Computed values

formula & space group & method & remark & result & observed \\
\hline
Ag1 S1 Sc1 Se1 & No. 160 & SevenNet-l3i5 (machine-learned potential) & - & elastic constant C44 13.98 GPa; Poisson's ratio (Hill average) 0.367; longitudinal speed of sound in a polycrystal 4.287 km/s; transverse speed of sound in a polycrystal 1.964 km/s; elastic Debye temperature 232.2 K & - \\
Ag1 In2 Sn1 & No. 99 & PET-OMat-S (machine-learned potential) & - & elastic constant C44 1.39 GPa; Poisson's ratio (Hill average) 0.441; longitudinal speed of sound in a polycrystal 2.567 km/s; transverse speed of sound in a polycrystal 0.833 km/s; elastic Debye temperature 96.94 K & - \\
Bi1 Ca4 I1 S2 & No. 139 & PET-OMat-S (machine-learned potential) & - & elastic constant C44 18.92 GPa; Poisson's ratio (Hill average) 0.236; longitudinal speed of sound in a polycrystal 4.275 km/s; transverse speed of sound in a polycrystal 2.514 km/s; elastic Debye temperature 269.2 K & - \\
MgRh3In2 & P-3m1 & MACE-MPA-0 (machine-learned potential) & - & elastic constant C44 50.05 GPa; Poisson's ratio (Hill average) 0.309; longitudinal speed of sound in a polycrystal 4.723 km/s; transverse speed of sound in a polycrystal 2.485 km/s; elastic Debye temperature 324.9 K & - \\
Mg1 S2 Sn1 & No. 156 & SevenNet-l3i5 (machine-learned potential) & - & elastic constant C44 8.62 GPa; Poisson's ratio (Hill average) 0.372; longitudinal speed of sound in a polycrystal 4.050 km/s; transverse speed of sound in a polycrystal 1.826 km/s; elastic Debye temperature 208.8 K & - \\
BaCaF2 & R-3m & SevenNet-l3i5+D3(BJ) (machine-learned potential) & - & elastic constant C44 15.15 GPa; Poisson's ratio (Hill average) 0.411; longitudinal speed of sound in a polycrystal 3.457 km/s; transverse speed of sound in a polycrystal 1.345 km/s; elastic Debye temperature 154.9 K & - \\
Al4 Ir1 Pd3 & No. 123 & MACE-MPA-0 (machine-learned potential) & - & elastic constant C44 84.80 GPa; Poisson's ratio (Hill average) 0.363; longitudinal speed of sound in a polycrystal 5.129 km/s; transverse speed of sound in a polycrystal 2.381 km/s; elastic Debye temperature 329.9 K & - \\
Co1 Ge4 Pd1 & No. 166 & PET-OMat-S (machine-learned potential) & doubtful: it relaxed to a cell whose proportions differ from the given one's by over 8% & elastic constant C44 36.94 GPa; Poisson's ratio (Hill average) 0.360; longitudinal speed of sound in a polycrystal 4.410 km/s; transverse speed of sound in a polycrystal 2.061 km/s; elastic Debye temperature 269.7 K & - \\
Hf1 O6 W1 Zr1 & No. 149 & PET-OMat-S (machine-learned potential) & - & elastic constant C44 52.85 GPa; Poisson's ratio (Hill average) 0.385; longitudinal speed of sound in a polycrystal 5.601 km/s; transverse speed of sound in a polycrystal 2.420 km/s; elastic Debye temperature 351.0 K & - \\
Ag1 Br6 Na2 Y1 & No. 146 & DFT (PBEsol) & - & elastic constant C44 3.70 GPa; highest zone-centre vibration of the computed cell 205.0 cm⁻¹; Poisson's ratio (Hill average) 0.304; longitudinal speed of sound in a polycrystal 2.194 km/s; transverse speed of sound in a polycrystal 1.165 km/s; elastic Debye temperature 123.7 K & - \\
BaMgAsH & P4/nmm & PET-MAD-S 1.6 (machine-learned potential) & - & elastic constant C44 27.87 GPa; Poisson's ratio (Hill average) 0.202; longitudinal speed of sound in a polycrystal 4.229 km/s; transverse speed of sound in a polycrystal 2.586 km/s; elastic Debye temperature 298.2 K & - \\
Ag2 Pb1 S4 Zn1 & No. 82 & PET-OMat-S (machine-learned potential) & - & elastic constant C44 21.51 GPa; Poisson's ratio (Hill average) 0.363; longitudinal speed of sound in a polycrystal 3.720 km/s; transverse speed of sound in a polycrystal 1.727 km/s; elastic Debye temperature 199.9 K & - \\
P1 Pd1 Y1 & No. 194 & DFT (PBEsol) & - & elastic constant C44 47.85 GPa; Poisson's ratio (Hill average) 0.321; longitudinal speed of sound in a polycrystal 5.321 km/s; transverse speed of sound in a polycrystal 2.729 km/s; elastic Debye temperature 345.6 K & - \\
As1 Nb1 & No. 109 & DFT (r2SCAN) & - & elastic constant C44 92.80 GPa; Poisson's ratio (Hill average) 0.263; longitudinal speed of sound in a polycrystal 6.162 km/s; transverse speed of sound in a polycrystal 3.494 km/s; elastic Debye temperature 444.9 K & Debye temperature 450 K (Weyl semimetal phase, single crystal, calorimetric, thermal relaxation calorimetry) \\
Cu1 Ir1 Ni1 & No. 107 & SevenNet-0 (machine-learned potential) & - & elastic constant C44 92.23 GPa; Poisson's ratio (Hill average) 0.376; longitudinal speed of sound in a polycrystal 5.050 km/s; transverse speed of sound in a polycrystal 2.250 km/s; elastic Debye temperature 326.9 K & - \\
Ag1 Al2 Cu1 Se4 & No. 121 & PET-OMat-S+D3(BJ) (machine-learned potential) & - & elastic constant C44 26.18 GPa; Poisson's ratio (Hill average) 0.361; longitudinal speed of sound in a polycrystal 4.362 km/s; transverse speed of sound in a polycrystal 2.034 km/s; elastic Debye temperature 240.9 K & - \\
MgIrCuAl & F-43m & hybrid DFT (HSE06) & - & elastic constant C44 93.36 GPa; Poisson's ratio (Hill average) 0.338 & - \\
Ga4BP5 & R3m & PET-OMAD-S (machine-learned potential) & - & elastic constant C44 45.80 GPa; Poisson's ratio (Hill average) 0.261; Vickers hardness (empirical estimate) 7.650 GPa; longitudinal speed of sound in a polycrystal 6.230 km/s; transverse speed of sound in a polycrystal 3.542 km/s; elastic Debye temperature 445.0 K & - \\
Ga2AlBN4 & R3m & PET-OMAD-S (machine-learned potential) & - & elastic constant C44 97.22 GPa; Poisson's ratio (Hill average) 0.317; Vickers hardness (empirical estimate) 13.24 GPa; longitudinal speed of sound in a polycrystal 8.136 km/s; transverse speed of sound in a polycrystal 4.208 km/s; elastic Debye temperature 655.9 K & - \\
NiAuTe & P4/nmm & MACE-MPA-0 (machine-learned potential) & - & elastic constant C44 7.63 GPa; Poisson's ratio (Hill average) 0.419; longitudinal speed of sound in a polycrystal 2.854 km/s; transverse speed of sound in a polycrystal 1.065 km/s; elastic Debye temperature 134.5 K & - \\
K3 O9 P1 Ta2 & No. 164 & MACE-MPA-0 (machine-learned potential) & - & elastic constant C44 129.1 GPa; Poisson's ratio (Hill average) 0.221; longitudinal speed of sound in a polycrystal 7.539 km/s; transverse speed of sound in a polycrystal 4.513 km/s; elastic Debye temperature 658.2 K & - \\
Cu3 Mg4 Zn1 & No. 123 & PET-MAD-S 1.6 (machine-learned potential) & - & elastic constant C44 65.40 GPa; Poisson's ratio (Hill average) 0.299; longitudinal speed of sound in a polycrystal 4.877 km/s; transverse speed of sound in a polycrystal 2.609 km/s; elastic Debye temperature 346.8 K & - \\
As4 Be1 Si1 Sn1 Zn1 & No. 82 & MACE-MPA-0 (machine-learned potential) & - & elastic constant C44 38.95 GPa; Poisson's ratio (Hill average) 0.299; longitudinal speed of sound in a polycrystal 4.814 km/s; transverse speed of sound in a polycrystal 2.577 km/s; elastic Debye temperature 302.7 K & - \\
Cd1 Mg1 O2 & No. 160 & PET-OMat-S (machine-learned potential) & - & elastic constant C44 26.12 GPa; Poisson's ratio (Hill average) 0.352; longitudinal speed of sound in a polycrystal 5.408 km/s; transverse speed of sound in a polycrystal 2.586 km/s; elastic Debye temperature 354.7 K & - \\
Ag2 Sr1 Te2 & No. 164 & HISS+SOC & doubtful: the cell is unstable against strain in DFT & elastic constant C44 5.02 GPa; Poisson's ratio (Hill average) 0.375 & - \\
Cu3 Mg1 Ti2 & No. 123 & EAM (force field) & doubtful: it relaxed to a cell whose proportions differ from the given one's by over 8% & elastic constant C44 59.16 GPa; Poisson's ratio (Hill average) 0.373; longitudinal speed of sound in a polycrystal 4.846 km/s; transverse speed of sound in a polycrystal 2.182 km/s; elastic Debye temperature 291.4 K & - \\
LiPdIn2 & Fm-3m & DFT (PBEsol) & - & elastic constant C44 59.00 GPa; Poisson's ratio (Hill average) 0.327; longitudinal speed of sound in a polycrystal 3.908 km/s; transverse speed of sound in a polycrystal 1.979 km/s; elastic Debye temperature 255.5 K & - \\
LaAu2ZnSi & I-4m2 & PET-OMat-S (machine-learned potential) & - & elastic constant C44 32.74 GPa; Poisson's ratio (Hill average) 0.394; longitudinal speed of sound in a polycrystal 3.540 km/s; transverse speed of sound in a polycrystal 1.480 km/s; elastic Debye temperature 181.3 K & - \\
B2CTe & I-42d & DFT (PBEsol) & - & elastic constant C44 173.7 GPa; Poisson's ratio (Hill average) 0.176; longitudinal speed of sound in a polycrystal 7.848 km/s; transverse speed of sound in a polycrystal 4.921 km/s; elastic Debye temperature 718.9 K & - \\
In5N2P2Sb & R3m & PET-OMat-S (machine-learned potential) & - & elastic constant C44 20.37 GPa; Poisson's ratio (Hill average) 0.330; longitudinal speed of sound in a polycrystal 4.064 km/s; transverse speed of sound in a polycrystal 2.049 km/s; elastic Debye temperature 238.4 K & - \\
Pb2CdSnS4 & R-3m & PET-OMat-S (machine-learned potential) & - & elastic constant C44 27.57 GPa; Poisson's ratio (Hill average) 0.336; longitudinal speed of sound in a polycrystal 3.603 km/s; transverse speed of sound in a polycrystal 1.792 km/s; elastic Debye temperature 205.1 K & - \\
Ag2 Cu1 Mo2 & No. 107 & PET-OMat-S (machine-learned potential) & - & elastic constant C44 77.16 GPa; Poisson's ratio (Hill average) 0.360; longitudinal speed of sound in a polycrystal 4.672 km/s; transverse speed of sound in a polycrystal 2.182 km/s; elastic Debye temperature 293.3 K & - \\